## Sc3SbTe3 [Amm2, No. 38]
hybrid DFT (HSE06) results
calculated energy band gap: 0.00 eV

## Be2Mn [P6_3/mmc, No. 194]
DFT (r2SCAN) results
formation enthalpy: -0.24 eV atom⁻¹

## Ir2FeNaO8 [P2, No. 3]
r2SCAN+U results
formation enthalpy: -1.10 eV atom⁻¹

## MgNa2Te2 [P-3m1, No. 164]
HSE06, on r2SCAN+rVV10's cells results
ΔE_g (HSE06) at 1% in-plane tensile strain: -110 meV

## CrGaO3 [R-3, No. 148]
r2SCAN+U results
net magnetic moment μ: 0.00 μ_B/atom

## Bi2S11 [Pmn21]
DFT (r2SCAN) results
volume per atom: 31.5 Å^3/atom

## BaTl [Pm-3m]
DFT (r2SCAN) results
calculated density: 7.32 g/cm3
cohesive energy per atom: 2.57 eV atom⁻¹

## caesium metaphosphate [Cmc2_1, No. 36]
DFT-PBE results
volume per atom: 20.9 Å^3/atom

## CdBeCaP2 [P2_1/m, No. 11]
DFT-PBE results
volume per atom: 19.4 Å^3/atom

## cerium dodecaboride [Fm-3m, No. 225]
DFT (r2SCAN) results
formation enthalpy: -0.26 eV atom⁻¹

## elpasolite InNaK2F6
DFT (r2SCAN) results
bulk modulus B_0: 46 GPa

## CoNaCsO3 [Cmcm, No. 63]
r2SCAN+U results
net magnetic moment μ: 0.00 μ_B/atom

## RhCo2LiO6 [R3, No. 146]
DFT (r2SCAN) results
calculated density: 6.00 g/cm3
energy above the convex hull of competing phases: 101 meV atom⁻¹
cohesive energy per atom: 4.60 eV atom⁻¹
DOS at the Fermi level: 0.26 per eV per atom

## arsenic [P-3m1, No. 164]
r2SCAN+rVV10 results
volume per atom: 23.8 Å^3/atom
lab value: As (R-3m): volume = 21.52 Å³/atom (299 K, diffraction)

## NbGaBa2O6 [P-3m1, No. 164]
r2SCANh results
formation enthalpy: -2.94 eV atom⁻¹

## MnLaSiN3 [C2/m, No. 12]
DFT (r2SCAN) results
net magnetic moment μ: 0.00 μ_B/atom

## Ag3AsI6 [R3, No. 146]
DFT (r2SCAN) results
net magnetic moment μ: 0.00 μ_B/atom

## CoZrF6 [Pmmm]
r2SCAN+U results
volume per atom: 16.7 Å^3/atom
lab value: CoZrF6 (R-3): volume = 15.07 Å³/atom (diffraction)

## Ta2Zr3Si3C [P6_3/mcm, No. 193]
DFT (r2SCAN) results
formation enthalpy: -0.90 eV atom⁻¹

## Ba2MgBiN [P4/mmm]
r2SCAN+rVV10 results
calculated density: 6.10 g/cm3
energy above the convex hull of competing phases: 253 meV atom⁻¹
cohesive energy per atom: 3.54 eV atom⁻¹
DOS at the Fermi level: 0.08 per eV per atom

## NiPaSi [I4_1md, No. 109]
DFT (r2SCAN) results
formation enthalpy: -0.72 eV atom⁻¹

## NaKSe [P4/nmm, No. 129]
r2SCAN+rVV10 results
calculated density: 2.76 g/cm3
cohesive energy per atom: 2.89 eV atom⁻¹

## Re3Ni4Ir [P-6m2]
DFT (r2SCAN) results
largest site-resolved magnetic moment: 0.42 μ_B
net magnetization: 0.21 T
abs(P(E_F)): 28 %
min(E_non-FM) − E_FM: 5 meV per magnetic atom

## Pd2LaLi2 [I4/mmm, No. 139]
r2SCAN+rVV10 results
volume per atom: 19.3 Å^3/atom